DFT results

When Ca4Mg6Zn3In intermetallic (space group P1, No. 1) is calculated with GGA-PBEsol, the theoretical band gap is 0.00 eV. We ran r²SCAN on neutral V(Si) (site 1 of 5) in ordered Si0.5Sn0.5 (space group Imm2, No. 44) (30-atom cell) and found that its mean outward shift of the defect site's first shell of neighbours is -0.255 Å and its largest shift of a host atom is 0.269 Å. When IrPtGe2 (space group P21/m) is calculated with r²SCAN, the density of states within about 0.2 eV of the Fermi level is 0.151 states/eV per atom. When a slab cut parallel to the (100) plane of NbPt6Ni2 intermetallic (about 11 Å thick (on the ordered crystal's own axes), with Ir for the outermost Pt) is calculated with GGA-PBEsol, the density of states within about 0.2 eV of the Fermi level is 1.141 states/eV per atom. When a neutral Ge vacancy in Cu2ZnGeS2Te2 (space group Fmm2) (32-atom cell) is calculated with HSE, the density of states within about 0.4 eV of the Fermi level is 0.273 states/eV per atom. When Mo3Al8 (space group C2/m) is calculated with rev-vdW-DF2 (remark: doubtful: the average over energy may be far from the value at the Fermi level itself, and can even change the other way), the density of states within about 0.4 eV of the Fermi level is 0.197 states/eV per atom. We ran r2SCAN+rVV10 on the (100) ordered W0.8Mo0.2 surface (space group I4/m, No. 87) (7.0 Å film) and found that its surface energy is 4.29 J/m². When MgZn2HgSTe3 (space group Pm, No. 6) is calculated with MACE-MPA-0 (machine-learned potential), the formation energy is -0.55 eV per atom. We ran r²SCAN on CsTaP2O8 (space group C2/m, No. 12) and found that its formation energy is -2.73 eV per atom. When the (100) surface of GaSb (space group I-4m2) (8.2 Å film) is calculated with r²SCAN (remark: doubtful), the work function is 4.54 eV. In experiments on GaSb (F-43m), the work function is 4 eV (single crystal, (100) face, p-type). When a neutral Ga-on-Cd antisite (site 1 of 3) in Cd3Ga2GeO8 (space group Cm) (28-atom cell, from the pure elements) is calculated with GGA-PBEsol, the formation energy is -1.89 eV. We ran r²SCAN on the (10-10) facet of CrRhAs (chromium rhodium arsenide) (space group P-62m, No. 189) (5.5 Å film) (remark: not the ground state) and found that its mean distance to the nearest neighbour is 2.476 Å, its distance between the film's outermost nuclei is 4.112 Å and its shortest distance between two atoms is 2.429 Å. When the (11-20) surface of Ni3GeSi (space group P-6m2) (5.7 Å film) is calculated with HSE, the theoretical band gap is 0.00 eV. We ran r²SCAN on Mg3Ag2Ga4Al2 intermetallic (space group P-3m1, No. 164) and found that its density of states within about 0.4 eV of the Fermi level is 0.263 states/eV per atom. When La2Ni3ZnSi4 (lanthanum nickel zinc silicide) (space group P-4m2, No. 115) is calculated with r²SCAN, the lattice constant a is 4.106 Å and the lattice constant c is 9.810 Å. When the (10-11) facet of BaCaBiBr (barium calcium bismuth bromide) (space group R-3m, No. 166) (9.0 Å film) is calculated with r2SCAN+rVV10, the surface energy is 0.55 J/m². We ran WC on neutral V(Mo) (next to 1 Mo and 7 Nb) in Nb4Mo5 intermetallic (space group P-3m1, No. 164) (36-atom cell) and found that its density of states within about 0.4 eV of the Fermi level is 0.650 states/eV per atom. When the (010) Sr3SiCl2 surface (space group Immm, No. 71) (13.2 Å film) is calculated with r²SCAN, the ionization energy is 1.78 eV. When the (100) surface of HfTa2Ge2 (space group P4/mbm) (3.5 Å film) is calculated with HSE, the density of states within about 0.2 eV of the Fermi level is 0.842 states/eV per atom. When the (110) facet of ZnO (zinc oxide) (space group I4/m, No. 87) (17.4 Å film) is calculated with HSEsol, the theoretical band gap is 2.85 eV. In experiments on bulk ZnO (wurtzite, P63mc), the band gap is 3.44 eV (single crystal, 10 K, photoluminescence). When TiCu2Ag2Al intermetallic (space group Amm2, No. 38) is calculated with PET-MAD-S 1.6 (machine-learned potential), the transverse speed of sound in a polycrystal is 2.234 km/s and the elastic Debye temperature is 305.9 K. We ran r2SCAN+rVV10 on the (11-20) facet of BaCaNi4Ge2 (barium calcium nickel germanide) (space group P-6m2, No. 187) (10.2 Å film) (remark: doubtful) and found that its density of states within about 0.2 eV of the Fermi level is 0.652 states/eV per atom. We ran GGA-PBEsol on BaPt2Cu2Au intermetallic (space group Cccm, No. 66) and found that its formation energy is -0.32 eV per atom. We ran GGA-PBEsol on the (110) facet of Zr2AuB2 (zirconium gold boride) (space group Cmmm, No. 65) (9.1 Å film) and found that its density of states within about 0.2 eV of the Fermi level is 0.622 states/eV per atom. When Pd3Te3Se (space group Cm) is calculated with HISS, the density of states within about 0.4 eV of the Fermi level is 0.365 states/eV per atom and the energy of mixing from Pd3Te4 and Pd3Se4 in the C2/m structure is 7.295 meV/atom. When Ge(W) in WO3 (tungsten oxide) (space group P-42_1m, No. 113) (1 in 8) is calculated with HSE (remark: doubtful), the theoretical widest gap near the Fermi level is 1.603 eV. In experiments on undoped WO3 (phase not stated), the band gap is 2.6 eV (direct). When La4Au3Pb (space group Pmm2) is calculated with r²SCAN, the density of states within about 0.4 eV of the Fermi level is 0.919 states/eV per atom. When Mn3Ir (space group Fm-3m) is calculated with GGA-PBEsol (remark: doubtful), the density of states within about 0.4 eV of the Fermi level is 0.951 states/eV per atom, the spin polarisation near the Fermi level is 56.96 % and the largest spin moment on one atom is 2.927 μB. Experiment gives Mn3Ir (L12 (AuCu3 type), Pm-3m) an ordered moment of 2.6 μB (for Mn). We ran optB88-vdW on K2AlH5 (potassium aluminum hydride) (space group P4/mmm, No. 123) and found that its theoretical widest gap near the Fermi level is 2.290 eV and its theoretical gap between filled and empty levels is 2.290 eV. When neutral V(Zr) (site 2 of 2) in Zr2Ti2CrN5 (zirconium titanium chromium nitride) (space group R3m, No. 160) (40-atom cell, from the pure elements) is calculated with r2SCAN+rVV10, the formation energy is 2.72 eV. When the (010) facet of FePd3Cu intermetallic (space group Cmcm, No. 63) (8.9 Å film) is calculated with GGA-PBEsol, the density of states within about 0.2 eV of the Fermi level is 0.479 states/eV per atom, the spin polarisation near the Fermi level is -29.47 % and the largest spin moment on one atom is 3.285 μB. We ran rVV10 on an isolated sheet of ordered HfS1.5Te0.5 (space group Pm, No. 6) (1 layer) (remark: doubtful) and found that its electron affinity is 5.04 eV.